DFT results

Ag$_{4}$Bi$_{2}$Sb$_{2}$Se$_{7}$Te (P1), near configuration by PBEsol (remark: doubtful: the reference from which the result counts may be unsound) => pairwise interaction energy ΔE$_{int}$ (positive = repulsive) 0.059 eV
wurtzite-derived zinc silicon nitride, substitutional platinum on the zinc site ($\mathrm{Pt_{Zn}}$), substitution level 1/8 by DD-RSH-CAM => theoretical maximum gap around the Fermi energy 2.927 eV, theoretical occupied-unoccupied gap 2.927 eV, net spin magnetization integrated over the cell 2 μ_B, largest on-site spin moment 1.102 μ_B
Ti$_{3}$FePd$_{12}$ intermetallic (P-6m2), neutral boron interstitial defect ($\mathrm{B_{i}}$), 48-atom simulation cell, with respect to the elemental phases by r2SCAN => formation energy 0.4 eV
cotunnite-type CaH2 (Pnma) by HSE06 => crystallographic density D$_{x}$ 1.961 g/cm^3, mean nearest-neighbour distance 2.290 Å, lattice constant a 5.903 Å, unit-cell edge length b 3.569 Å, length of lattice vector c 6.766 Å, average distance from H to its 3 nearest neighbors 2.354 Å [expt.: density 1.902 g/cm³ (orthorhombic), a = 5.945, b = 3.592, c = 6.805 Å (powder X-ray diffraction, on the paper's own axes)]
Mg$_{2}$Rh$_{3}$In intermetallic (Cmmm) by BEEF-vdW (remark: doubtful: it includes the strain energy of another functional's geometry) => formation enthalpy -0.5 eV/atom
Ta$_{2}$NiGe (tantalum nickel germanide) (P2$_{1}$/m), (010) slab, 5.4 Å thick by HSE06 (remark: doubtful: it includes the strain energy of another functional's geometry) => surface formation energy 2.5 J/m2
KIrSe$_{2}$ (potassium iridium selenide) (R-3m), (11-20) slab, 7.7 Å thick by HSE06 (remark: doubtful: it includes the strain energy of another functional's geometry) => surface formation energy 0.8 J/m2
TiPd$_{4}$Ni$_{3}$Ge$_{4}$ (titanium palladium nickel germanide) (P-42m), (001) slab, 12.8 Å thick by HSE06 (remark: doubtful: it includes the strain energy of another functional's geometry) => surface formation energy 0.9 J/m2
AgSb$_{3}$ (silver antimonide) (R-3m), (11-20) slab, 12.6 Å thick by HSE06 (remark: doubtful: it includes the strain energy of another functional's geometry) => surface formation energy 0.4 J/m2
AgHg$_{2}$AlSe$_{4}$ (silver mercury aluminum selenide) (I-42m), (100) slab, 9.0 Å thick by PBEsol => surface formation energy 0.3 J/m2
Mg3Hf2 (R-3m), (11-20) surface, 9.5 Å film by LDA => density of states N(E) averaged over approximately E$_{F}$ ± 0.2 eV 0.779 states/eV per atom
(100) N$_{2}$OTaY surface (Pnma), 8.5 Å thick by PBEsol => theoretical E$_{g}$ (direct) 1.486 eV [expt.: bulk N2OTaY (alloy, Pnma): band gap 2.1 eV (diffuse reflectance)]
Pd2AsTe (P21/c), (010) surface, 16.1 Å film by MS-PBEl => work function 4.9 eV
Mg$_{3}$HfTi$_{2}$N$_{6}$ (magnesium hafnium titanium nitride) (C2/m), (010) slab, 9.2 Å thick by HSEsol => theoretical E$_{g}$ (direct) 2.262 eV
Ba$_{8}$CuPt$_{15}$ intermetallic (R-3m) by WC => density of states N(E) averaged over approximately E$_{F}$ ± 0.4 eV 0.470 states/eV per atom
D022 niobium trialuminide (I4/mmm), substitutional tungsten on the aluminum site ($\mathrm{W_{Al}}$) (site 2 of 2), substitution level 1/27 by PBEsol => density of states N(E) averaged over approximately E$_{F}$ ± 0.4 eV 0.325 states/eV per atom